DFT results

HSE06@PBE gives ZnSnO2 (Pmm2) a computed minimum vertical band gap of 1.949 eV.

PBE gives Ga2Al2BP5 (R3m) (ε_[11-20] = -4.5%, uniaxial) a m_e* of 0.25 m₀.

PBEsol predicts that OsSb2 (Pnnm) (ε_[100] = +1%, uniaxial) has an atomic volume of 21.4 Å3/atom. Measurements on unstrained OsSb2 (Pnnm) find a volume of 21.26 Å³/atom (diffraction).

HSE06@PBE gives AlB2N3 (Amm2) (P = 1 GPa) a computed band gap of 3.78 eV.

HSE06 predicts that NaLiS2 (P3m1) has a computed minimum vertical band gap of 2.306 eV.

PBEsol predicts that YGa2 (P6/mmm) (ε_[0001] = -1.5%, uniaxial) (remark: without LO-TO splitting) has an ω_max(Γ) of 272 cm-1.

HSE06 gives beta-GeTe (remark: doubtful: the step to a band edge, which was taken from another method's bands, may not hold here) a computed band gap of 0.58 eV. Experiment gives GeTe (amorphous) an optical gap of 0.7 eV (amorphous).

PBE+U predicts that Ni2PbSnO7 (Ima2) has a lattice parameter a of 10.26 Å, a unit-cell edge length b of 7.580 Å and a c lattice constant of 6.566 Å.

LDA gives RbAgO (P4/nmm) (remark: doubtful) a directional harmonic mean hole mass ⟨1/m_h*⟩⁻¹ of 2.567 m₀.

HSE06@PBE predicts that YGaAlN3 (P21) (+0.8% uniaxial strain along [010]) has a computed band gap of 3.84 eV.

PBEsol gives InAlSbAs (Pmm2) (remark: without LO-TO splitting) an ω_max(Γ) of 323 cm-1.

PW91 gives Ti2Ru4RhAl3 (P4mm) (under biaxial strain of -2.25% in the (110) plane) a density of states within about 0.2 eV of the Fermi energy of 0.462 states/eV per atom.

r²SCAN predicts that fluorite-type SiO2 (Fm-3m) has a computed band gap of 2.15 eV. In experiments on SiO2 (phase not stated), the band gap is 8.8 eV (approximate value).

PBEsol gives Co2GaAl (P4/mmm) (ε_[110] = +2%, uniaxial) a lattice parameter a of 2.863 Å, a c lattice constant of 5.591 Å, a ρ of 7.775 g/cc, a ⟨d_NN⟩ of 2.442 Å, a shortest Ga–neighbor distance in the first coordination shell of 2.440 Å and a longest Ga–neighbour distance in the first coordination sphere of 2.474 Å.

PET-OMat-S+D3(BJ) (machine-learned potential) predicts that TiGeC2 (P6_3mc) (under biaxial strain of +0.8% in the (0001) plane) has a wavenumber of the lowest-lying optical phonon at the Brillouin zone centre (negative if imaginary) of 78.49 cm-1.

r²SCAN predicts that zinc blende ZnS (remark: doubtful: it includes the strain energy of another functional's geometry) has a ΔE_f of -1.01 eV/atom. Experiment gives ZnS (F-43m) a formation enthalpy of -202.9 kJ/mol (sphalerite, 298 K).

PBEsol gives AuAg2In (Fm-3m) a density of states within about 0.2 eV of the Fermi energy of 0.282 states/eV per atom and a ⟨v_F⟩ of 12.76 10⁵ m/s.

HSE06 predicts that a freestanding sheet of SnZnSSe (ΔL/L_0 = +2% along the in-plane direction orthogonal to a shortest lattice vector, other dimensions clamped) has a computed band gap of 0.84 eV.

PET-MAD-S 1.6+D3(BJ) (machine-learned potential) predicts that HgZnSeTe (R3m) has a bulk elastic modulus of 48 GPa.

MEAM (force field) predicts that Mn2CoNi (Pmmm) ((010) in-plane biaxial strain of +2.4%, no out-of-plane cell relaxation) has an energy relative to the unstrained structure of 14.74 meV per atom and a ⟨σ_∥⟩ (tension positive) of 8.038 GPa.

PBE gives K2WBr3I3 (R3m) a density of states within about 0.2 eV of the Fermi energy of 1.191 states/eV per atom.

PBE+D3(BJ) gives 1T-NbSe2 (under biaxial strain of -1.5% in the (0001) plane) a strain component in the direction normal to (0001) of 0.762 %.

BLYP gives antiperovskite Mn3GaC (Pm-3m) (FM state) (remark: doubtful: it includes the strain energy of another functional's geometry) a ΔE_f of -0.05 eV/atom.

PBE predicts that B2 AlRu (Pm-3m) has a density of states within about 0.2 eV of the Fermi energy of 0.821 states/eV per atom, a ⟨v_F⟩ of 5.394 10⁵ m/s, a Voigt–Reuss–Hill shear modulus of 107.8 GPa, a Young's modulus (Voigt–Reuss–Hill average) of 275.0 GPa, a C11 of 320.8 GPa and a C12 of 146.7 GPa. When it is measured, the shear modulus is 106 GPa (polycrystal, experimental column of Table 8) and the Young's modulus is 267 GPa (B2).